Calculated properties

| crystal | symmetry | method | result | experiment |
|---|---|---|---|---|
| SnGeCl2F2 | Pc | HSE06 | theoretical least direct gap 4.62 eV | - |
| BiTeBr | P3m1 | HSE06 | theoretical least direct gap 1.62 eV | smallest direct gap = 0.5 eV (295 K, absorption edge) |
| PON | P1 | HSE06 | theoretical least direct gap 6.72 eV | - |
| CsLiMoSe4 | I-4 | r2SCAN+rVV10 | theoretical least direct gap 1.40 eV | - |
| Hg2Nb2O7 | I41md | HSE06 | theoretical least direct gap 2.78 eV; theoretical band gap with spin-orbit coupling 2.03 eV | Hg2Nb2O7 (Fd-3m): band gap = 1.8 eV (n-type electrode) |
| Cs2TlSbI6 | C2/m | r2SCAN+rVV10 | theoretical least direct gap 1.18 eV | - |
| osarsite (OsAsS) | P21/c | HSE06 | theoretical least direct gap 2.16 eV | - |
| RbPd2Se3 | R-3m | HSE06 | theoretical least direct gap 1.31 eV | - |
| Ge2TeI2 | R-3m | HSE06 | theoretical least direct gap 1.67 eV; theoretical band gap with spin-orbit coupling 1.41 eV | - |
| SbHCO | Pmn21 | r2SCAN | theoretical least direct gap 1.98 eV | - |
| Na3Hg6Sn4F23 | C2 | HSE06 | theoretical least direct gap 3.34 eV | - |
| GaICl4 | C2/m | rev-vdW-DF2 | theoretical least direct gap 1.27 eV | - |
| defect chalcopyrite CdAl2S4 | - | HSE06 | theoretical least direct gap 3.99 eV; density 3.05 g/cm³; energy above competing phases -34 meV/atom | band gap = 4.2 eV (tetragonal, approximate), density = 3.06 g/cm³ (thiogallate) |
| AgNbO3 | R-3 | PBE0 | theoretical least direct gap 4.68 eV; density 6.04 g/cm³ | AgNbO3 (Pbcm): optical gap = 2.8 eV (roughly, at an unstated temperature, by optical absorption, on a polycrystal); AgNbO3 (phase not stated): density = 6.8 g/cm³ (theoretical (X-ray) density) |
| hexagonal BaTiO3 | P63/mmc | HSE06 | theoretical least direct gap 3.32 eV | BaTiO3 (tetragonal, P4mm): smallest direct gap = 3.13 eV (single crystal, 298 K, from k^2 extrapolation, optical absorption edge) |
| Bi2S2IBr | Pmm2 | HSE06 | theoretical least direct gap 1.96 eV | - |
| Rb2NbVO6 | P21/m | HSE06 | theoretical least direct gap 3.71 eV | - |
| Ba2FeTaO6 | P4/mmm | HSE06 | theoretical least direct gap 2.74 eV | - |
| Cd(NH3)I | R-3m | HSE06+D3 | theoretical least direct gap 2.48 eV; density 4.32 g/cm³ | - |
| KNbSe2 | P63/mmc | HSE06 | theoretical least direct gap 1.43 eV; density 5.33 g/cm³; energy above competing phases 25 meV/atom | - |
| KAcPo2 | P-3m1 | HSE06 | theoretical least direct gap 2.49 eV | - |
| GaS | C2/m | HSE06 | theoretical least direct gap 3.00 eV | GaS (P63/mmc): smallest direct gap = 2.92 eV (modulated reflectance at room temperature) |
| CoMnO2 | P3m1 | r2SCAN+U | theoretical least direct gap 1.07 eV | - |
| GaPO4 | I-4 | HSE06 | theoretical least direct gap 7.00 eV; density 2.95 g/cm³; energy above competing phases -90 meV/atom | GaPO4 (P3121): band gap = 7.1 eV; GaPO4 (trigonal, P3121): density = 3.567 g/cm³ |